Within GGA-PBEsol, the (110) surface of CeAlSi (I41md) (4.4 Å film) is found to have a mean nearest-neighbour (NN) spacing of 2.612 angstrom, a film thickness t from the outermost nuclear positions of 2.976 angstrom and a closest atom–atom distance of 2.421 angstrom.

The (001) facet of strontianite (SrCO₃) (Pnma) (16.8 Å film) was studied in LAK, where its ionisation energy equals 4.83 eV.

A neutral Fe-on-Sb antisite in FeSb₃ (Im3̄) (32-atom cell, Fe-rich) was studied in r²SCAN (remark: doubtful: it includes the strain energy of another functional's geometry), where its defect formation enthalpy ΔH_f equals 2.57 eV.

Within DFT-LDA, TiNbMn2Fe2 (Cmc21) is found to have a formation energy per atom of -0.32 eV/atom.

Within PET-OMAD-S+D3(BJ) (machine-learned potential), the (100) surface of SnSiO4 (Pmn21) (4.4 Å film) is found to have a specific surface energy of 2.12 J m-2.

Within PET-OMAD-S (machine-learned potential), the (100) surface of GePb2 (I-4m2) (7.0 Å film) is found to have a specific surface energy of 0.43 J m-2.

Within GGA-PBEsol, the (100) facet of Sn₂NiPd (Pmn2₁) (3.9 Å film) is found to have a specific surface energy of 1.21 J m-2.

ordered Sc₀.₇₅In₀.₂₅N (Pm3̄m) was studied in GGA-PBE, where its B_0 equals 183 GPa.

A neutral C vacancy in Ge3C (P2/m) (32-atom cell, Ge-rich) was studied in GGA-PBE, where its defect formation enthalpy ΔH_f equals 0.37 eV.

The neutral In vacancy in zinc-blende InN (32-atom cell, In-rich) was studied in MACE-MPA-0 (machine-learned potential), where its defect formation enthalpy ΔH_f equals 4.57 eV.

Within HSE03, BiSbSe₂Te (R3m) is found to have a calculated E_gap of 0.59 eV. Experimentally, BiSbSe2Te (alloy, R-3m) has a band gap of 0.16 eV (300 K, onset of infrared transmittance).

An atomically thin sheet of VOCl (Pmmn) (2 layers) was studied in PBE+D3(BJ), where its electronic density of states near the Fermi level (within about 0.2 eV) equals 0.750 states/eV per atom, its DOS spin polarization near E_F equals 100 % and its max. atomic spin moment m_s equals 1.881 Bohr magnetons.

Janus SnSSe was studied in HSE06@PBE, where its calculated E_g^dir equals 1.984 eV.

An atomically thin sheet of Sc₃BiSe₂S₄ was studied in PBE+SOC (remark: doubtful), where its ionisation energy equals 6.68 eV.

Within PBE+D4, an atomically thin sheet of Sb₂SeTe₂ (R3m) (3 layers) (remark: doubtful) is found to have an ionisation energy of 5.09 eV.

Within GGA-PBEsol, P substituting for O in stishovite (SiO₂) (1 in 16) is found to have a total spin moment per cell of 0.999 Bohr magnetons and a max. atomic spin moment m_s of 0.399 Bohr magnetons.

Within MACE-MPA-0+D3(BJ) (machine-learned potential), the (010) facet of polar orthorhombic HfO₂ (Pca2₁) (10.0 Å film) is found to have a specific surface energy of 2.04 J m-2.

The (100) surface of ThCo2As2 (P4/nmm) (8.3 Å film) was studied in MACE-MPA-0 (machine-learned potential), where its specific surface energy equals 1.15 J m-2.

Ge3Sn3Si2 (Cm) was studied in GGA-PBEsol, where its formation energy per atom equals 0.08 eV/atom.

The neutral O vacancy (site 4 of 4) in Zn₃Mg₄O₇ (C2/m) (56-atom cell) was studied in HSE03, where its calculated largest eigenvalue gap in the neighborhood of the Fermi level equals 2.911 eV and its calculated E_gap (HOMO-LUMO) equals 2.911 eV.

Within PET-OMat-S+D3(BJ) (machine-learned potential), ordered Ga₀.₆Al₀.₄Sb (R3m) is found to have a formation energy per atom of -0.07 eV/atom.

The (010) facet of LiNaSb₂Se₄ (Cm) (5.7 Å film) was studied in DFT-LDA (remark: doubtful: it includes the strain energy of another functional's geometry), where its specific surface energy equals 0.28 J m-2.

The (010) facet of SnZnNa₂O₄ (C2/m) (7.9 Å film) was studied in GGA-PBEsol, where its specific surface energy equals 1.33 J m-2.

Within GGA-PBEsol, N substituting for O in cuprite (Cu₂O) (1 in 8) is found to have a ΔE_sub of 2.26 eV.

Within GGA-PBE, the (100) surface of tetragonal SrTiO3 (I4/mcm) (5.6 Å film) is found to have a mean nearest-neighbour (NN) spacing of 1.978 angstrom, a film thickness t from the outermost nuclear positions of 4.712 angstrom and a closest atom–atom distance of 1.783 angstrom.

The (010) facet of MoNb (Cmmm) (18.2 Å film) was studied in DFT-LDA, where its work function φ equals 4.77 eV.

Within PBE+D3(BJ), an atomically thin sheet of Bi₂Te₃ (R3̄m) (1 layer) is found to have a calculated E_g^dir of 1.272 eV. Experiment gives bulk Bi2Te3 (R-3m) a smallest direct gap of 0.18 eV.

zinc-blende SiGe (F-43m) was studied in GGA-PBEsol, where its unit-cell edge length a equals 5.536 angstrom, its ρ equals 3.943 g/cc, its mean nearest-neighbour (NN) spacing equals 2.397 angstrom and its Si–neighbour distance averaged over the 4 closest atoms equals 2.397 angstrom.

Within GGA-PBE, Mo₃Ta (Fm3̄m) is found to have a ρ of 11.94 g/cc, a mean nearest-neighbour (NN) spacing of 2.766 angstrom, a unit-cell edge length a of 6.389 angstrom, a Mo–neighbour distance averaged over the 8 closest atoms of 2.766 angstrom and a Ta–neighbour distance averaged over the 8 closest atoms of 2.766 angstrom.

Within GGA-PBEsol, neutral interstitial Ge in ordered Ge₀.₂₅Si₀.₇₅ (P3m1) (36-atom cell) is found to have a calculated E_gap (HOMO-LUMO) of 0.000 eV.

The (100) facet of ordered Si₁.₅Ge₀.₅C (I4̄m2) (6.5 Å film) was studied in revPBE+D3(BJ), where its work function φ equals 4.36 eV.

Within GGA-PBE, the (010) facet of ordered W₀.₇₅Mo₀.₂₅ (Immm) (9.0 Å film) is found to have a specific surface energy of 3.14 J m-2.